Calculated properties

| Compound | Symmetry | Case | Theory | Remark | Result | lab value |
|---|---|---|---|---|---|---|
| Mg4Ti4FeRu3Ni4 | P-43m | - | DFT (PBEsol) | - | cell volume per atom 13.5 Å³/atom | - |
| niobium ruthenium oxide (NbRuO4) | Cmmm | - | DFT (PBEsol) | - | formation energy from the elements -1.92 eV atom⁻¹ | - |
| molybdenum sulfide (MoS2) | R-3m | - | HSE06+D3(BJ) | - | formation energy from the elements -0.74 eV atom⁻¹ | MoS2 (P63/mmc): formation enthalpy -64.96 kcal/mol |
| Ba-Ca-Au compound Ba2CaAu | Pmmn | -2.4% isotropic strain within the (100) plane | r2SCAN meta-GGA | - | cell volume per atom 43.6 Å³/atom | - |
| As2Na2OSc2 | I4/mmm | +1.2% uniaxial deformation along [001] | r2SCAN meta-GGA | - | DOS near EF (about ±0.2 eV) 0.063 states/eV per atom; strain energy Es 0.575 meV atom⁻¹; applied uniaxial stress (σ > 0 for tension) 0.853 GPa | - |
| Au-In-Sn compound Au9InSn2 | P-6m2 | +3% isotropic strain within the (0001) plane | r2SCAN meta-GGA | - | cell volume per atom 21.1 Å³/atom | - |
| silver iodide (AgI3) | R-3m | - | CAM-B3LYP | - | calculated band gap 3.47 eV | - |
| Br6C6 | P2_1/c | - | r2SCAN+D4 | - | effective mass of electrons 0.75 m₀ | - |
| rubidium chromium sulfide (Rb3CrS4) | I-43m | - | SevenNet-l3i5 (machine-learned potential) | without LO-TO splitting | highest optical phonon frequency at Γ 461 cm⁻¹ | - |
| Mg-La-Zn-In compound MgLaZn2In | F222 | F222-type ordering | DFT (PBEsol) | - | formation energy from the elements -0.35 eV atom⁻¹ | - |
| ordered Al0.5Ga0.5N | P3m1 | - | AM05 | - | calculated band gap 2.81 eV | - |
| Re-Ru compound Re3Ru | Imm2 | - | PET-OMat-S (machine-learned potential) | - | cell volume per atom 14.7 Å³/atom | - |
| rubidium manganese hydride (Rb2MnH4) | I4/mmm | - | DFT (PBEsol) | not the ground state | elastic constant C44 6.05 GPa; maximum spin magnetic moment on a single atom 3.289 Bohr magnetons | - |
| Sc-Rh-Cu-Sn compound Sc4RhCu2Sn | R-3m | - | PET-OMat-S (machine-learned potential) | - | formation energy from the elements -0.55 eV atom⁻¹ | - |
| indium telluride (InTe) | C2/m | - | HSE06@PBE | - | calculated band gap 1.24 eV | InTe (I4/mcm): band gap 0.22 eV (polycrystal, optical absorption) |
| magnesium cobalt gold boride (MgCoAu2B) | P4/mmm | - | r2SCAN meta-GGA | - | DOS near EF (about ±0.2 eV) 0.268 states/eV per atom; spin polarization near the Fermi level 6.79 %; maximum spin magnetic moment on a single atom 1.675 Bohr magnetons | - |
| V-Cr-Rh compound VCrRh10 | Imm2 | - | OFR2 | doubtful: it includes the strain energy of another functional's geometry | formation energy from the elements -0.15 eV atom⁻¹ | - |
| Ag2CaLa2Se6Sr | Pm | - | HSE06 hybrid DFT | - | calculated density 5.565 g/cc; mean nearest-neighbor separation 2.830 angstrom; a-axis lattice constant 8.679 angstrom; unit-cell parameter b 4.154 angstrom; length of lattice vector c 9.263 angstrom; conventional unit-cell parameter β 101.9 degrees | - |
| Ta-Mo-W-Al compound TaMo2W3Al2 | C2 | -1.5% isotropic strain within the (001) plane | r2SCAN meta-GGA | - | a-axis lattice constant 6.951 angstrom; unit-cell parameter b 6.952 angstrom; length of lattice vector c 5.058 angstrom; calculated density 13.29 g/cc; mean nearest-neighbor separation 2.546 angstrom; shortest center-to-vertex distance in the Mo coordination polyhedron 2.455 angstrom | - |
| Ca-Mg-Co compound CaMgCo4 | F-43m | -0.75% uniaxial deformation along [001] | r2SCAN+rVV10 | - | calculated band gap 0.00 eV | - |
| As2BSc4 | I4/mmm | - | revTPSS | - | cell volume per atom 19.4 Å³/atom | - |
| FeWCl7 | P1 | - | vdW-DF2 | - | maximum spin magnetic moment on a single atom 3.380 Bohr magnetons | - |
| BrPoSb | P3m1 | - | rev-vdW-DF2 | doubtful: the gap is so narrow that the bands may be inverted | effective mass of electrons 0.08 m₀ | - |
| AlGa2N2P | P3m1 | at 15 gigapascals | HSE06 hybrid DFT | - | DOS near EF (about ±0.2 eV) 0.058 states/eV per atom | - |